DFT results

In experiments on Al2Au (Fm-3m), a = 5.997 Å (cF12) and the density is 7.5 g/cm³ (C1). PBEsol predicts that purple plague (Al2Au) has a lattice parameter a of 6.003 Å, a density of 7.704 g/cm3, a mean nearest-neighbour distance of 2.599 Å, a minimum first-shell coordination distance d_min of Au of 2.599 Å and a d_max from Au to its first coordination shell of 2.599 Å.
Experimentally, unstrained LiBSiO4 (I-4) has a = 4.379, c = 6.778 Å (diffraction). PBEsol predicts that LiBSiO4 (space group #82) (+0.8% biaxial strain in the (001) plane) has a lattice parameter a of 4.442 Å, a c lattice constant of 6.790 Å, a density of 2.722 g/cm3, a mean nearest-neighbour distance of 1.578 Å, a minimum first-shell coordination distance d_min of Li of 2.033 Å and a d_max from Li to its first coordination shell of 2.033 Å.